Calculated properties

Ti6In2O (#164) by DFT (LDA) (remark: without LO-TO splitting) -> top optical phonon 505 cm⁻¹
AgP2 (#14) by DFT-r2SCAN (remark: without LO-TO splitting) -> top optical phonon 473 cm⁻¹
Rb2AuBr (#166) by DFT-PBEsol (remark: without LO-TO splitting) -> top optical phonon 89 cm⁻¹
Na2HgCl2Br2 (#5) by DFT-r2SCAN (remark: without LO-TO splitting) -> top optical phonon 217 cm⁻¹
BaLaO (P4/nmm) by HSE12s (remark: without LO-TO splitting) -> top optical phonon 379 cm⁻¹
ScYO2 (#166), in the LaYO2 lattice by DFT-r2SCAN (remark: without LO-TO splitting) -> top optical phonon 473 cm⁻¹
A15 V3Pt (Pm-3n), +0.8% biaxial strain in the (001) plane by DFT-r2SCAN (remark: without LO-TO splitting) -> top optical phonon 267 cm⁻¹
Ba2CaNbO6 (C2/m), -1.5% uniaxial strain along [100] by DFT-PBEsol (remark: without LO-TO splitting) -> top optical phonon 740 cm⁻¹
SrCaYAgSe4 (#10), (001)-plane biaxial strain: -1.6% by DFT-r2SCAN (remark: without LO-TO splitting) -> top optical phonon 238 cm⁻¹
B2PSb (#115), in the B2PAs lattice by MACE-MPA-0 (machine-learned potential) (remark: without LO-TO splitting) -> top optical phonon 746 cm⁻¹
Mn2CoGe (#216), (001)-plane biaxial strain: -3% by DFT-PBEsol (remark: doubtful: the cell isn't fully relaxed; without LO-TO splitting) -> top optical phonon 269 cm⁻¹
2H-CuAlO2, (10-10)-plane biaxial strain: +0.8% by DFT-HSE06 (remark: without LO-TO splitting) -> top optical phonon 859 cm⁻¹ [experimental value: unstrained CuAlO2 (rhombohedral delafossite, R-3m): highest zone-centre phonon 767.2 cm⁻¹ (Raman spectroscopy)]
MgRh2NiC (P4/mmm) by DFT-PBEsol (remark: without LO-TO splitting) -> top optical phonon 562 cm⁻¹
SrPd2P4 (I4/mmm) by PET-MAD-S 1.6 (machine-learned potential) (remark: without LO-TO splitting) -> top optical phonon 502 cm⁻¹
RbLiTl2BrCl3 (#6) by PET-OMAD-S (machine-learned potential) (remark: without LO-TO splitting) -> top optical phonon 350 cm⁻¹
BaSrAuSb (F-43m) by PET-MAD-S 1.6 (machine-learned potential) (remark: without LO-TO splitting) -> top optical phonon 108 cm⁻¹